First-principles data

At the GGA-PBEsol level, Be2LiP2 (space group P-3m1) shows a logarithmic average phonon frequency ω_log of 17.8 meV, a London penetration depth λL in the clean limit of 57 nm, a ξ0 (clean limit) of 108 nm, a Fermi-surface variation of the superconducting energy gap Δ of 24 % and a λ × mean-squared phonon energy of 826 meV². According to r²SCAN, AlSi2O8P (space group P1) has a magnetization M of 0.0 μ_B/atom. At the HSE06 level, GaIn2PS2 (space group P3m1) shows a theoretical band-gap energy of 1.4 eV. According to optB86b-vdW, BiPbTe3 (space group R3m) has a magnetization M of 0.0 μ_B/atom. According to a learned potential, Reuss's bound at 300 K, on a structure that the potential relaxed and DFT didn't, Co4GdB4 (space group P4_2/nmc) has a bulk modulus in the Reuss approximation at 300 K computed with a machine-learned force field of 217.2 GPa. According to an optimally tuned hybrid (PBE-based, with a spin-orbit correction), Sr3WO4F4 (space group P-43m) has a theoretical Eg,dir − Eg,fund (OT hybrid functional) of 0.00 eV. At the r2SCAN+rVV10 level, Ca2N (space group R-3m) shows a free-carrier plasma frequency along the direction where it is highest of 3.39 eV and a range of the plasma energy ħω_p over all directions (highest minus lowest) of 2.49 eV. According to r²SCAN, Sr4N2IF (space group R-3m) has an optical permittivity ε_opt of 4.72, a lowest zone-centre optical mode frequency of 44 1/cm, a highest zone-centre vibrational frequency including the LO shift of 445 1/cm and an average frequency ω_avg of the polar lattice vibrations of 119 1/cm. According to r²SCAN, LuPt2 (space group Fd-3m) has a bandwidth of hyperbolic dispersion of 0.00 eV, a C*ab of 11, a perceptual lightness L* of 81, a red–green coordinate a* of -6, a b* (yellowness/blueness) of -9 and a minimum principal-axis plasma energy ħω_p,min of 4.09 eV. At the phonons alone in PBEsol, at 300 K level, Th2Sb2AsS (space group P4mm) shows an electron mean free path at 300 K of 16.6 nm. According to the Bethe-Salpeter equation (on r2SCAN's bands, from G0W0's gap), ilmenite TiCdO3 has a theoretical energy of the lowest optically active exciton (with Eg from G0W0) of 4.43 eV. According to HSE06, YPtSb (space group F-43m) has a theoretical band-gap energy of 0.9 eV. Experimentally, it has a band gap of 0.16 eV (high-temperature resistivity). According to r2SCAN+rVV10, from the optical spectrum, Bi3BaPo6 (space group R-3m) has a plasma frequency ωp of the free electrons of 1.65 eV. According to r2SCAN+rVV10, SrGa2I4 (space group I4/mmm) has a theoretical smallest valence-to-conduction band separation at the same k-point of 1.73 eV. At the r2SCAN+D4 level, UHg2O4 (space group P2/m) shows a magnetization M of 0.0 μ_B/atom. At the r²SCAN level, Be3Co8B6 (space group Cmmm) (without spin polarization) shows a mass density of 6.88 g/cm^3, an atomization energy per atom of 5.25 eV atom⁻¹ and a Fermi-level density of states of 0.549 per eV per atom.